Measurements on unstrained Cu2MgS4Si (Pmn21) find a band gap of 3.2 eV (powder, UV/Vis/NIR diffuse reflectance). Within rev-vdW-DF2, Cu2MgS4Si [Pmn21, orthorhombic] (-3.6% (010) biaxial strain) is found to have a calculated electronic band gap of 1.89 eV.

CdCu2S2Se2Si [Fmm2, orthorhombic] (at a pressure of 1 GPa) was studied in PBEsol+D3, where its calculated electronic band gap equals 0.98 eV.